| formula | space group | case | method | remark | result | measured |
|---|---|---|---|---|---|---|
| InGaS3 | P63/mmc | - | r²SCAN+D3(BJ) | - | volume 20.9 Å³/atom | - |
| orthorhombic Cu2CdSiS4 | Pmn21 | -0.75% uniaxial strain parallel to [010] | r2SCAN meta-GGA | - | computed band gap 1.43 eV | unstrained Cu2CdSiS4 (wurtz-stannite, Pmn21): band gap 2.45 eV (300 K, indirect) |
| Sc2GeSe | R-3m | on the lattice of Sc2GeS | HSE06 hybrid DFT | - | computed band gap 0.00 eV | - |
| hexagonal NiCN2 | P-6m2 | - | HSE06 hybrid DFT | - | largest spin moment on one atom 1.583 μB | - |
| TiMo3 | P4/mmm | - | r2SCAN meta-GGA | - | resistivity times mean free path, ρλ (in the basal plane) 6.550 10⁻¹⁶ Ω m²; resistivity times mean free path, ρλ (along c) 6.224 10⁻¹⁶ Ω m²; energy relative to the Immm structure 42.09 meV/atom | - |
| tetragonal Cu2ZnSnS4 | P-42m | - | mBEEF | doubtful: it includes the strain energy of another functional's geometry | energy relative to the I-4 structure 4.73 meV/atom | - |
| rhombohedral Mg2Cd3SSe4 | R3m | - | DFT (PBEsol) | - | volume 26.6 Å³/atom | - |
| tetragonal Fe5SiAs | P4/mmm | under biaxial strain of -1% in the (001) plane | DFT (PBEsol) | - | magnetic moment 1.27 μB/atom | - |
| Ca2MgB2O6 | C2/m | - | DFT (PBEsol) | - | density 3.268 g/cm³; mean distance to the nearest neighbour 1.629 Å; lattice constant a 8.661 Å; lattice constant b 5.052 Å; lattice constant c 5.862 Å; β of the conventional cell 118.4 ° | - |
| tetragonal LiAlSe2 | P-4m2 | - | r²SCAN+rVV10 | - | density 3.552 g/cm³; mean distance to the nearest neighbour 2.453 Å; lattice constant a 4.039 Å; lattice constant c 5.498 Å; mean distance from the Li site to its 8 nearest neighbours 2.655 Å | - |
| trigonal Ti3Mo2Ge3C8 | P3m1 | - | PET-OMAD-S (machine-learned potential) | without LO-TO splitting | highest zone-center phonon 704 cm-1 | - |
| scheelite-type BaMoO4 | - | - | PET-OMat-S (machine-learned potential) | - | volume 17.4 Å³/atom | volume 16.67 Å³/atom (298 K, diffraction) |
| orthorhombic RbAuO2 | Cmcm | - | SevenNet-l3i5 (machine-learned potential) | - | highest zone-centre vibration of the computed cell 571.6 cm⁻¹ | - |
| tetragonal Cd2OTe | I-42d | under biaxial strain of +1.5% in the (001) plane | DFT-LDA | - | density of states within about 0.2 eV of the Fermi level 0.155 states/eV per atom | - |
| Al3As2Sb | I-4m2 | - | DFT (PBEsol) | doubtful | static dielectric constant 12.5 | - |
| Mg3RhGa2 | Immm | - | DFT (PBEsol) | - | volume 17.7 Å³/atom | - |
| YPt3P | P4mm | - | PET-OMat-S (machine-learned potential) | - | volume 17.7 Å³/atom | - |
| tetragonal TaRu2Si | P4/mmm | - | DFT (PBEsol) | - | volume 13.8 Å³/atom | - |
| hcp Al | - | - | mBEEF | - | volume 16.2 Å³/atom | Al (Fm-3m): volume 16.41 Å³/atom (diffraction) |
| tetragonal Ca4ZnO5 | I4 | - | HISS | - | elastic constant C33 191.0 GPa; elastic constant C44 79.56 GPa; Poisson's ratio (Hill average) 0.247; longitudinal speed of sound in a polycrystal 7.474 km/s; transverse speed of sound in a polycrystal 4.332 km/s; elastic Debye temperature 609.9 K | - |
| Mg2Zn4Se4STe | P1 | - | DFT (PBEsol) | - | computed band gap 1.67 eV | - |
| hexagonal Zr3Rh2In3 | P-62m | - | HSE12s | - | computed band gap 0.00 eV | - |
| Ge4RuP4 | P1 | - | DFT (PBEsol) | doubtful | electron effective mass 0.22 m_e | - |
| AlB2N3 | Cm | - | PBEsol on HSE06 bands + SOC | - | electron mobility at 300 K (mean over directions) 96.68 cm²/(V s) | - |